Calculated properties

Within PBEsol+SOC, rock-salt zirconium(III) nitride (biaxially strained by +2.4% in the (001) plane) is found to have a computed E_gap of 0.0 eV. In experiments on unstrained ZrN (Fm-3m), the band gap is 0 eV (a metal, no gap). Heusler InNi2Mg (biaxially strained by -1.5% in the (001) plane) was studied in MACE-MPA-0 (machine-learned potential), where its atomic volume equals 15 A^3/atom. Within revPBE, CsCl-type cobalt monoaluminide (under 6 GPa pressure) is found to have a computed E_gap of 0.0 eV. As measured, CoAl (Pm-3m) at ambient pressure has a band gap of 0 eV (metallic, no gap). In4AsPSb2 in Pm, no. 6 (ε_[100] = +2%, uniaxial) was studied in GGA-PBE, where its a-axis lattice constant equals 6.454 Å, its unit-cell parameter b equals 4.460 Å, its unit-cell parameter c equals 8.956 Å, its density equals 5.208 g/cm³, its average nearest-neighbor distance ⟨dNN⟩ equals 2.687 Å and its minimum distance from In to its nearest neighbors equals 2.598 Å. Within SevenNet-0 (machine-learned potential), marcasite FeS2 in Pnnm is found to have an atomic volume of 14 A^3/atom. In the lab, it shows a volume of 13.61 Å³/atom (diffraction). RuCuAl2 in P4/mmm was studied in PET-OMat-S (machine-learned potential), where its VRH shear modulus G equals 86.49 GPa, its Young's modulus E in the Hill approximation equals 218.5 GPa, its C11 equals 244.8 GPa, its C12 equals 115.1 GPa, its C13 equals 103.6 GPa and its C33 equals 250.3 GPa. AlIn2As3 in P3m1, no. 156 (ε_[1-100] = -3%, uniaxial) was studied in GGA-PBEsol, where its elastic strain energy equals 6.279 meV/atom and its σ (uniaxial, tension positive) equals -2.409 GPa. Within SevenNet-0 (machine-learned potential), rutile SnO2 in P42/mnm is found to have a lowest optical-branch frequency at the BZ center (negative for an imaginary mode) of 109.9 1/cm.